Lattice constant a: theory against experiment

2H-NbSe2 (P63/mmc): calculated: r2SCAN+rVV10 3.463 Å; r2SCAN+D3(BJ) 3.459 Å; rVV10 3.506 Å | lab: 3.44 Å (2H (C27)); 3.445 Å (powder X-ray diffraction); 3.446 Å (2H); 3.449 Å (2H)
AgNO3 (R-3c): calculated: DFT-r2SCAN 5.155 Å; DFT (LDA) 5.019 Å; DFT-PBE 5.213 Å; DFT-HSE06 5.224 Å; DFT-PBEsol 5.091 Å | lab: 5.174 Å (calcite type (NaNO3 structure), hexagonal cell, 483 K); 5.203 Å (calcite type (NaNO3 structure), hexagonal cell, 437 K); 5.168 Å (calcite type, 423 K)
RhPSe (P213): calculated: DFT-HSE06 5.781 Å; DFT-r2SCAN 5.825 Å | lab: 5.795 Å (pyrite type, 298 K, ordered)
NaAu2 (Fd-3m): calculated: DFT-PBE 7.936 Å; DFT-r2SCAN 7.851 Å; DFT-PBEsol 7.797 Å | lab: 7.81 Å (Cu2Mg type (C15)); 7.79 Å (C15 (Cu2Mg type))
TmAuSn (F-43m): calculated: DFT-PBEsol 6.666 Å | lab: 6.599 Å (powder X-ray diffraction)
norsethite BaMgC2O6 (R-3m): calculated: DFT-PBE 5.079 Å; DFT-PBEsol 5.029 Å; DFT-r2SCAN 5.038 Å | lab: 5.022 Å (X-ray diffraction)
BaReH9 (P63/mmc): calculated: DFT-PBE 5.255 Å | lab: 5.288 Å (powder, synchrotron X-ray diffraction); 5.287 Å (powder, X-ray diffraction)
CaCu5-type SrCu5 (P6/mmm): calculated: DFT-PBEsol 5.182 Å; DFT-r2SCAN 5.244 Å | lab: 5.261 Å (diffraction)